Calculated properties

crystal & space group & theory & volume [Å³ per atom] & experimental value \\
\hline
ZrOSCl$_6$ & P2$_1$/c, monoclinic & r²SCAN+rVV10 & 28 & - \\
V$_4$Cr$_5$ & I4/mmm, tetragonal & DFT-r2SCAN & 13 & - \\
K$_5$GaO$_4$ & Pmmn, orthorhombic & DFT-r2SCAN & 19 & - \\
Pd5Au2Bi & I4/mmm & DFT-r2SCAN & 17 & - \\
C$_{10}$H$_{10}$F$_2$N$_6$O$_6$ & P2$_1$/c, monoclinic & r²SCAN+rVV10 & 9 & volume = 9.26 Å³/atom (100 K, diffraction) \\
MnNiSb4 & P2/m & DFT-r2SCAN & 23 & - \\
La$_{10}$Bi$_3$Sb$_3$ & P$\bar{6}$2m, hexagonal & r²SCAN+rVV10 & 33 & - \\
Mg5Pd2 & Ibam & DFT-r2SCAN & 19 & Mg5Pd2 (P63/mmc): volume = 18.99 Å³/atom (diffraction) \\
RbYBeTe$_3$ & Cmcm, orthorhombic & r²SCAN+rVV10 & 33 & - \\
HfNF & Pmmn, orthorhombic & r²SCAN+rVV10 & 13 & - \\
Ba$_2$GdO$_3$Br & P4/nmm, tetragonal & DFT-r2SCAN & 22 & - \\
La$_8$Ru$_2$C & C2/m, monoclinic & DFT-r2SCAN & 31 & - \\
Ti4FeRh & P4/mmm & DFT-r2SCAN & 15 & - \\
K$_8$HI$_4$Br$_3$ & R$\bar{3}$m, rhombohedral & r²SCAN+rVV10 & 38 & - \\
Zr$_2$Fe$_{15}$Al$_2$ & R$\bar{3}$m, rhombohedral & DFT-r2SCAN & 13 & - \\
MgPt$_2$In & P4/mmm, tetragonal & DFT-r2SCAN & 16 & - \\
La$_2$Rh$_4$PdGe$_3$ & P$\bar{4}$m2, tetragonal & DFT-r2SCAN & 19 & - \\
YAg3Zn8 & P3m1 & DFT-r2SCAN & 16 & - \\
Hf2MnIr & Fm-3m & DFT-r2SCAN & 16 & - \\
Rh$_5$Sn$_3$ & Pbam, orthorhombic & DFT-r2SCAN & 16 & - \\
Sc$_6$P$_3$TeS$_2$ & C2/m, monoclinic & DFT-r2SCAN & 20 & - \\
BaZn$_2$ & C2/m, monoclinic & DFT-r2SCAN & 28 & - \\
Ca$_4$ScGa$_5$ & P4/mmm, tetragonal & DFT-r2SCAN & 23 & - \\
Sr2Au2Al & C2/m & DFT-r2SCAN & 27 & - \\